crystal	symmetry	system	theory	remark	result	experimental value
BiSb5Te9	Cm	-	r2SCAN+D3(BJ)	-	hole mass (harmonic mean over directions) 0.093 m_e	-
TlIn$_2$P$_3$(11$\bar{2}$0) surface	P3m1	6.3 Å film	DFT-PBEsol	-	ionization energy 5.13 eV	-
tetragonal AgGaS$_2$(110) surface	-	4.1 Å film	PBE+D3	-	electron affinity 3.67 eV	-
TaMoS$_3$Se	P3m1	neutral Mo on the S site (Mo$_{\mathrm{S}}$) (site 1 of 3), 24-atom cell	rev-vdW-DF2	-	mean outward shift of the defect site's first shell of neighbours -0.157 Å; largest shift of a host atom 0.157 Å	-
NaCl-type YBi(001) surface	-	19.0 Å film	LDA (VWN)	-	density of states within about 0.2 eV of the Fermi level 0.131 states/eV per atom	-
Ba2SrHf2TiO9	Cmmm	-	rSCAN	-	hole mass (harmonic mean over directions) 1.505 m_e	-
Ag$_3$Cu$_3$AlSn	Pm	-	DFT-PBE	-	density of states within about 0.4 eV of the Fermi level 0.287 states/eV per atom	-
ZrP$_2$(010) surface	Pnma	7.0 Å film	DFT-PBEsol	-	mean distance to the nearest neighbour 2.434 Å; distance between the film's outermost nuclei 5.500 Å; shortest distance between two atoms 2.268 Å	-
AlAg	P4/mmm	-	DFT-PBEsol	-	density of states within about 0.4 eV of the Fermi level 0.360 states/eV per atom; Drude plasma energy (mean over directions) 8.375 eV; Drude plasma energy (in the basal plane) 8.370 eV; Drude plasma energy (along c) 8.386 eV; resistivity times mean free path, ρλ (mean over directions) 8.009 10⁻¹⁶ Ω m²; resistivity times mean free path, ρλ (in the basal plane) 7.863 10⁻¹⁶ Ω m²	-
BN	-	isolated sheet	TPSS	-	electron affinity 0.98 eV	-
LiCuHgI$_4$	P222	-	PET-OMat-S (machine-learned potential)	-	bulk modulus 14 GPa	-
SnSi$_2$CGe$_2$	Imm2	-	PET-OMAD-S (machine-learned potential)	-	lowest optical phonon at the zone centre (negative if imaginary) 63.08 cm⁻¹	-
Zr2AlC MAX phase	P63/mmc	-	DFT-PBEsol	-	density of states within about 0.2 eV of the Fermi level 0.351 states/eV per atom	-
InGaO$_3$(0001) surface	R$\bar{3}$	19.1 Å film	PBE0@PBE	-	calculated band gap 3.73 eV	bulk InGaO3 (β-Ga2O3 type, C2/m): band gap 3.3 eV (approximate)
B1 PbTe	-	neutral Pb on the Te site (Pb$_{\mathrm{Te}}$), 32-atom cell	DFT-r2SCAN	-	calculated widest gap near the Fermi level 0.370 eV; calculated gap between filled and empty levels 0.000 eV	undoped PbTe (rock salt, Fm-3m): band gap 0.19 eV (4 K, earlier experiment)
TaHf2NbSi4	Pmmm	-	DFT-PBE	-	volume 16.7 Å³ per atom	-
WMoN$_2$	Imm2	-	PET-MAD-S 1.6 (machine-learned potential)	-	formation energy -0.32 eV per atom	-
NiCu4	R-3m	-	EAM (force field)	-	elastic constant C44 46.08 GPa; Poisson's ratio (Hill average) 0.331; longitudinal speed of sound in a polycrystal 4.960 km/s; transverse speed of sound in a polycrystal 2.491 km/s; elastic Debye temperature 366.5 K	-
rhombohedral LaAlO$_3$	R$\bar{3}$c	-	DFT-PBE	-	highest zone-centre vibration of the computed cell 727.2 cm⁻¹	-
IrCo$_2$Pt(100) surface	I$\bar{4}$m2	3.7 Å film	DFT-PBE	-	calculated band gap 0.00 eV	-
SrCaZn$_4$P$_4$(010) surface	C2/m	8.0 Å film	r2SCAN+D3(BJ)-ATM	-	ionization energy 4.16 eV	-
Mo$_3$InSe$_3$	P6$_3$/m	substitutional Sb on the Mo site (Sb$_{\mathrm{Mo}}$), 1 in 12	SevenNet-0 (machine-learned potential)	-	substitution energy 1.21 eV	-
BaCr2As2	I4/mmm	(101) surface, 11.8 Å film	DFT-PBEsol	not the ground state	density of states within about 0.2 eV of the Fermi level 0.707 states/eV per atom; spin polarisation near the Fermi level -13.47 %; largest spin moment on one atom 3.095 μB	-
Ruddlesden–Popper Ba$_3$Zr$_2$O$_7$	-	-	HSEsol	-	calculated widest gap near the Fermi level 4.608 eV; calculated gap between filled and empty levels 4.608 eV	-